Calculated properties

cubic BP (110), t_film = 7.9 Å | DFT (PBE) | electron affinity 5.14 eV
silver oxide (Ag₂O), (111)-oriented film, approximately 11 Å thick | DFT (PBE) | electron affinity 4.56 eV
zirconium oxide (ZrO₂), (010)-oriented film, about 8 Å thick, with tungsten in place of the outermost zirconium | DFT (PBE) | electron affinity 4.04 eV
hexagonal-diamond Ge (112̄0), d_slab = 10.0 Å, hydrogen termination | PBE+rVV10L | electron affinity 3.44 eV
Ga₂SeS, atomically thin sheet | HSE06@PBE (remark: doubtful) | electron affinity 3.46 eV
GeBiSbTe₄ (R3m), atomically thin sheet, 1 layer thick | rev-vdW-DF2 (remark: doubtful) | electron affinity 4.99 eV
lead oxide (PbO) (P4/nmm), atomically thin sheet, 4L | rVV10 | electron affinity 2.95 eV
RbNaHI (110) (P4mm), t_film = 9.2 Å | HSE06@PBE | electron affinity 1.25 eV
Sc3In2N5 (I4/mmm), (110) surface, 9.1 Å film | DFT (LDA) | electron affinity 3.77 eV
GeC, atomically thin sheet | hybrid DFT (HSE06) | electron affinity 2.46 eV
Sb₂SeTe₂ (R3m), atomically thin sheet, 3L | HSEsol (remark: doubtful) | electron affinity 5.36 eV
ZrGeO4 (I-4m2), (100) surface, 3.8 Å film | DFT (PBEsol) | electron affinity 4.52 eV
β-cristobalite SiO2 (I-42d), (110) surface, 10.7 Å film | DFT (r2SCAN) | electron affinity 4.30 eV [measured: SiO2 (amorphous): electron affinity 0.9 eV (300 K, approximate)]
monoclinic Ga₂O₃ (100), t_film = 11.9 Å | DFT (PBE) | electron affinity 4.77 eV [measured: electron affinity 4 eV (single crystal, (100) face, photoemission spectroscopy)]
potassium phosphide (K₃P) (P6₃/mmc), (0001) facet, t_film = 14.6 Å | PBE0@PBE | electron affinity 1.34 eV
TlBiSSe (100) (C2/m), t_film = 22.6 Å | DFT (PBE) | electron affinity 3.56 eV
In2Al3As5 (R3m), (11-20) surface, 8.3 Å film | DFT (r2SCAN) | electron affinity 4.03 eV
KO₃Cl (100) (Pnma), t_film = 13.8 Å | DFT (r2SCAN) | electron affinity 0.98 eV
bismuth indium selenide (BiInSe₃) (P2₁/m), atomically thin sheet, 1 layer thick | PBE+D3(BJ) | electron affinity 5.06 eV
B3 MgTe (110), t_film = 4.6 Å | DFT (PBE) | electron affinity 3.07 eV
cesium lead bromide (CsPbBr₃) (I4/mcm), (100) facet, t_film = 4.2 Å | DFT (PBE) | electron affinity 3.97 eV
clausthalite (PbSe), (001) facet, t_film = 12.2 Å | PW91 | electron affinity 3.56 eV [measured: PbSe (Fm-3m): electron affinity 4.2 eV]
hafnium carbide (HfC) (P6₃mc), (101̄0) facet, t_film = 9.8 Å | DFT (r2SCAN) | electron affinity 3.29 eV
GeSiO₄ (110) (I4₁md), t_film = 8.6 Å | DFT (PBEsol) | electron affinity 5.42 eV
aluminum antimonide (AlSb) (F4̄3m), (110) facet, t_film = 8.7 Å | DFT (PBEsol) | electron affinity 4.19 eV [measured: electron affinity 3.65 eV (single crystal, (110) face, photoelectric threshold minus gap)]
alpha-quartz GeO2 (P3221), (0001) surface, 5.8 Å film | DFT (LDA) | electron affinity 6.54 eV
YTaO4 (P21), (100) surface, 10.2 Å film | DFT (PBEsol) | electron affinity 3.88 eV
zinc-blende GaAs (110) (F4̄3m), t_film = 16.3 Å | DFT (PBE) | electron affinity 4.19 eV [measured: electron affinity 4.07 eV (single crystal, (110) face, photoelectric threshold minus gap)]
cadmium mercury sulfide (CdHgS₂) (P3m1), (112̄0) facet, t_film = 8.4 Å | DFT (LDA) | electron affinity 4.69 eV
Cd₂SeTe (112̄0) (R3m), t_film = 6.7 Å | DFT (PBEsol) | electron affinity 4.00 eV
B2NP (P3m1), (11-20) surface, 4.3 Å film | revPBE | electron affinity 5.02 eV
magnesium vanadium oxide (MgV₂O₆) (C2/m), (110) facet, t_film = 9.6 Å | DFT (r2SCAN) | electron affinity 4.89 eV